| crystal | symmetry | system | method | result | observed |
|---|---|---|---|---|---|
| BaTeO3 | P21/m | - | HSE | V/N 18.9 A^3/atom | volume = 18.76 Å³/atom (diffraction) |
| MoBrCl$_2$ | Cmcm | - | r2SCAN+U+rVV10 | V/N 27.1 A^3/atom | - |
| Cs3Li3As2 | R-3m | - | diffusion Monte Carlo on cohesion (with LDA's fixed nodes, against r2SCAN+rVV10) | diffusion Monte Carlo correction to the cohesive energy -0.08 eV atom⁻¹ | - |
| FeCl$_2$ | C222$_1$ | - | GGA-PBE | heat of formation -0.74 eV atom⁻¹ | FeCl2 (R-3m): formation enthalpy = -341.79 kJ/mol (298.15 K) |
| BeGaBS$_4$ | P222 | - | HSEsol | heat of formation -0.75 eV atom⁻¹ | - |
| chalcopyrite-type CuPN$_2$ | - | - | HSEsol | V/N 9.4 A^3/atom | - |
| ScPt$_4$AuGe | P4/mmm | no spin | r²SCAN | D$_{calc}$ 15.82 g/cc; atomization energy per atom 5.64 eV atom⁻¹; total DOS at the Fermi energy 0.22 per eV per atom | - |
| YBeB4 | Pbam | - | r²SCAN | V/N 9.4 A^3/atom | - |
| MoFeP | Pnma | - | GGA-PBE | magnetization M 0.00 μB per atom | - |
| wurtzite MgS | P63mc | - | HSE | V/N 22.7 A^3/atom | MgS (Fm-3m): volume = 17.61 Å³/atom (diffraction) |
| Mn$_4$P$_2$S | I$\bar{4}$m2 | - | r2SCAN+rVV10 | magnetization M 0.00 μB per atom | - |
| SrCrO$_2$ | P4/mmm | - | PBE0 | magnetization M 0.00 μB per atom | - |